Calculated properties

We ran r2SCAN meta-GGA on Ti3Mo3Ge2Si (space group P31m) and found that its cell parameter a is 6.993 Å and its c is 3.273 Å.
When TaZr$_2$Se$_6$ (space group R-3) is calculated with r²SCAN+D3(BJ), the cell parameter a is 6.362 Å, the c is 18.59 Å, the ρ$_{calc}$ is 6.401 g/cc, the mean nearest-neighbour (NN) spacing is 2.621 Å and the mean layer spacing is 6.197 Å.
We ran r2SCAN meta-GGA on Cl at the Se position (Cl$_{\mathrm{Se}}$) in Sc$_4$As$_3$Se (space group Pm-3m) (on 1 of 4 sublattice sites) and found that its cell parameter a is 5.468 Å, its ⟨d⟩ from the doped site to its 6 NNs is 2.800 Å and its ΔV/V (per-atom volumes) is -0.337 %.
Experiment gives CrRbS2O8 (P-3) a = 4.785, c = 8.368 Å (298 K, neutron powder diffraction). When CrRbS$_2$O$_8$ (space group P-3) is calculated with HSE06 hybrid DFT, the cell parameter a is 4.829 Å and the c is 8.558 Å.
We ran r²SCAN+D3(BJ) on Co at the As position (Co$_{\mathrm{As}}$) (site 1 of 2) in monoclinic As$_2$Se$_3$ (space group P2$_1$/c) (on 1 of 16 sublattice sites) and found that its cell parameter a is 4.266 Å, its lattice constant b is 9.954 Å, its c is 12.78 Å, its ⟨d⟩ from the doped site to its 3 NNs is 2.287 Å and its ΔV/V (per-atom volumes) is -2.088 %.
We ran DFT (PBEsol) on Ba at the Gd position (Ba$_{\mathrm{Gd}}$) in Ti$_2$Gd$_2$O$_7$ (space group Fd-3m) (on 1 of 8 sublattice sites) and found that its cell parameter a is 10.21 Å, its ⟨d⟩ from the doped site to its 2 NNs is 2.457 Å and its ΔV/V (per-atom volumes) is 2.609 %.
We ran HSE06 hybrid DFT on HgK$_2$SeTe (space group P2$_1$/m) and found that its cell parameter a is 8.516 Å, its lattice constant b is 4.566 Å and its c is 10.42 Å.
We ran HSE06 hybrid DFT on As at the P position (As$_{\mathrm{P}}$) (site 3 of 5) in ordered In$_{0.2}$Ga$_{0.6}$Al$_{0.2}$P (space group Imm2) (x_As = 20%) and found that its cell parameter a is 3.957 Å, its lattice constant b is 3.947 Å, its c is 28.05 Å, its ⟨d⟩ from the doped site to its 4 NNs is 2.510 Å and its ΔV/V (per-atom volumes) is 2.234 %.
In the lab, YS (Fm-3m) shows a = 5.47 Å (NaCl type, at 1:1 composition, vacancies on both sublattices). We ran r2SCAN meta-GGA on B1 YS and found that its cell parameter a is 5.525 Å.
When S at the As position (S$_{\mathrm{As}}$) (site 1 of 5) in Al$_5$In$_2$P$_2$As$_5$ (space group R3m) (on 1 of 20 sublattice sites) is calculated with r2SCAN meta-GGA, the cell parameter a is 4.059 Å, the c is 69.41 Å, the ⟨d⟩ from the doped site to its 4 NNs is 2.478 Å and the ΔV/V (per-atom volumes) is -0.435 %.
We ran r2SCAN meta-GGA on Bi at the Nb position (Bi$_{\mathrm{Nb}}$) (next to 3 C) in Al$_2$Nb$_4$CN (space group P-3m1) (on 1 of 16 sublattice sites) and found that its cell parameter a is 3.061 Å, its c is 14.43 Å, its ⟨d⟩ from the doped site to its 3 NNs is 2.721 Å and its ΔV/V (per-atom volumes) is 2.839 %.
When Pd$_2$CoFeP$_2$ (space group P-4m2) is calculated with r2SCAN meta-GGA, the cell parameter a is 3.610 Å, the c is 5.762 Å, the ρ$_{calc}$ is 8.615 g/cc, the mean nearest-neighbour (NN) spacing is 2.223 Å and the mean P–neighbor distance (5 nearest neighbors) is 2.208 Å.
We ran r2SCAN meta-GGA on Mg at the vanadium position (Mg$_{\mathrm{V}}$) in α-V$_2$O$_5$ (space group Pmmn) (on 1 of 8 sublattice sites) and found that its cell parameter a is 3.545 Å, its lattice constant b is 11.65 Å, its c is 4.420 Å, its ⟨d⟩ from the doped site to its 5 NNs is 1.993 Å and its ΔV/V (per-atom volumes) is 2.313 %.
We ran r2SCAN meta-GGA on In$_2$AsBi (space group I-42d) and found that its cell parameter a is 6.514 Å and its c is 12.54 Å.
When Ta$_4$In$_4$CO$_{15}$ (space group P1) is calculated with r2SCAN meta-GGA, the cell parameter a is 7.021 Å, the lattice constant b is 7.256 Å and the c is 7.558 Å.
When P substituting for Mo in MoO3-II (space group P21/m) (25% P) is calculated with r²SCAN+rVV10, the cell parameter a is 4.084 Å, the lattice constant b is 3.394 Å, the c is 7.348 Å, the ⟨d⟩ from the doped site to its 4 NNs is 1.548 Å and the ΔV/V (per-atom volumes) is 0.908 %.
We ran r2SCAN meta-GGA on Zn at the Hg position (Zn$_{\mathrm{Hg}}$) in SnHgCu$_2$S$_2$Te$_2$ (space group Fmm2) (on 1 of 4 sublattice sites) and found that its cell parameter a is 8.297 Å, its lattice constant b is 8.347 Å, its c is 11.65 Å, its ⟨d⟩ from the doped site to its 4 NNs is 2.540 Å and its ΔV/V (per-atom volumes) is -1.620 %.
We ran r2SCAN meta-GGA on an ultrathin sheet of BeSe and found that its cell parameter a is 3.653 Å and its vertical distance between the top and bottom atoms is 3.032 Å.
We ran r2SCAN meta-GGA on Si at the Ge position (Si$_{\mathrm{Ge}}$) (next to 3 Ir) in RhIrMg$_4$Ge$_2$ (space group P-6m2) (on 1 of 8 sublattice sites) and found that its cell parameter a is 4.252 Å, its c is 8.790 Å, its ⟨d⟩ from the doped site to its 3 NNs is 2.400 Å and its ΔV/V (per-atom volumes) is -0.493 %.
When Co$_3$BSn (space group Pm-3m) is calculated with r2SCAN meta-GGA, the cell parameter a is 3.827 Å.
We ran r2SCAN meta-GGA on Zn$_3$CuSc$_3$Si$_2$ (space group P31m) and found that its cell parameter a is 6.439 Å and its c is 4.048 Å.
When Pt at the Au position (Pt$_{\mathrm{Au}}$) (site 4 of 4) in Sn$_3$In$_3$Au$_4$ (space group P3m1) (x_Pt = 25%) is calculated with r2SCAN meta-GGA, the cell parameter a is 4.459 Å, the c is 13.37 Å, the ⟨d⟩ from the doped site to its 8 NNs is 2.776 Å and the ΔV/V (per-atom volumes) is -2.734 %.
When ZrSnS4 (space group P21) is calculated with r2SCAN meta-GGA, the cell parameter a is 6.356 Å, the lattice constant b is 6.098 Å, the c is 6.871 Å, the ρ$_{calc}$ is 4.258 g/cc, the mean nearest-neighbour (NN) spacing is 2.507 Å and the β (conventional cell) is 97.85 degrees.
When Al at the Si position (Al$_{\mathrm{Si}}$) in Mg$_2$SiO$_4$ (space group Fddd) (on 1 of 4 sublattice sites) is calculated with r2SCAN meta-GGA, the cell parameter a is 5.838 Å, the lattice constant b is 9.375 Å, the c is 10.79 Å, the ⟨d⟩ from the doped site to its 4 NNs is 1.743 Å and the ΔV/V (per-atom volumes) is 1.293 %.